r2SCAN+rVV10 gives MoSeTe [R3m, No. 160] (biaxially strained by -1.5% in the (0001) plane) a volume per atom of 22.6 Å3/atom.

PET-OMAD-S (machine-learned potential) gives Al2O3 [R-3] (remark: without LO-TO splitting) a top zone-centre optical mode of 717 1/cm. In the lab, Al2O3 (corundum, R-3c) shows a highest zone-centre phonon of 751 cm⁻¹ (ceramic, Raman backscattering).

HISS gives NiRuTaW [Pmmm, No. 47] a density of electronic states g(E) within roughly 0.2 eV on either side of the Fermi level of 0.528 states/eV per atom and a Fermi velocity averaged over the Fermi surface of 6.109 10⁵ m/s.

HSE06 gives Ga$_2$CuAuTe$_3$Se [Cm, No. 8] a calculated bandgap of 0.30 eV.